GeN4Si2 in Pm, -2.4% biaxial strain in the (100) plane
functional: HSE06@PBE
calculated Eg (direct): 5.098 eV

AgTaO3 (silver tantalate) in R-3c
functional: r2SCAN+rVV10
CBM effective mass: 0.47 m_0

indium gallium nitride (InGa5N6) in Cm
functional: PBE
cell volume per atom: 12.4 A^3/atom

GeMg2N4Si in Pc, +3.6% uniaxial strain along [100], other dimensions held
functional: PBEsol
calculated Eg (direct): 3.347 eV

gadolinium gallium aluminum oxide (GdGaAl2O6) in Cm
functional: PBEsol
lattice parameter a: 13.82 Å
lattice parameter b: 3.001 Å
lattice parameter c: 5.712 Å
mass density: 5.552 g/cm3
mean distance to the closest neighbouring atom: 1.860 Å
lattice parameter β (conventional cell): 107.9 °

high quartz (silicon dioxide), +1% uniaxial strain along [0001], other dimensions held
functional: PBE+D3
CBM effective mass: 0.52 m_0
measured: SiO2 (amorphous): electron mass = 0.5 m_e (film, tunnelling effective mass, thermally grown thin oxide, Fowler-Nordheim tunnelling)

CdMoO6Te, 2D sheet, -3% uniaxial strain in its plane, at right angles to a shortest lattice vector
functional: LDA
EA: 5.18 eV

NbS2Se2W in P3m1, -1.5% biaxial strain in the (0001) plane
functional: PBE+D3(BJ)
cell volume per atom: 18.8 A^3/atom

MoReS3Se, 2D sheet, +1.5% uniaxial strain along a shortest lattice vector
functional: PBE
mean density of states in a window of roughly ±0.2 eV centred on EF: 0.520 states/eV per atom

indium gallium aluminum nitride (InGaAl2N4) in P-42m, at 7.5 GPa
functional: PBE
lattice parameter a: 4.537 Å
lattice parameter c: 4.528 Å
mass density: 5.247 g/cm3
mean distance to the closest neighbouring atom: 1.934 Å
d_min(In–first shell): 2.103 Å
first-shell In bond distance (max.): 2.103 Å

MgTiO3 in Pm-3m
functional: PBEsol
lowest zone-centre optic mode frequency (negative when imaginary): -248.1 cm-1
one-third of the trace of the high-frequency dielectric tensor: 6.404
direction-averaged n(0): 2.531
birefringence (ne − no): 0.000
measured: MgTiO3 (geikielite (hexagonal), R-3): refractive index = 2.19 (mean index)

strontium gold carbide (Sr2AuC) in Cmcm
functional: LDA
ΔEf: 0.17 eV per atom

In2AsSb in P-4m2
functional: PBE+D4
lowest zone-centre optic mode frequency (negative when imaginary): 38.69 cm-1

β-gallium(III) oxide, +2% biaxial strain in the (100) plane
functional: PBEsol
cell volume per atom: 10.7 A^3/atom
measured: unstrained Ga2O3 (C2/m): volume = 10.44 Å³/atom (273 K, diffraction)

AgPdSn in I4/mmm
functional: r²SCAN
cell volume per atom: 18.7 A^3/atom

zinc-blende aluminum antimonide, on the lattice of GaSb
functional: PBE
Voigt–Reuss–Hill shear modulus: 29.02 GPa
E_VRH: 73.05 GPa
second-order elastic constant C11: 77.63 GPa
second-order elastic constant C12: 36.86 GPa
second-order elastic constant C44: 36.77 GPa
measured: unstrained AlSb (F-43m): shear modulus = 32.5 GPa (isotropic average), Young's modulus = 83 GPa (polycrystal, 298 K), C11 = 87.69 GPa (single crystal, 298 K), C12 = 44.27 GPa (single crystal, 300 K); unstrained AlSb (sphalerite, F-43m): C44 = 41.55 GPa (300 K, ultrasonic wave propagation)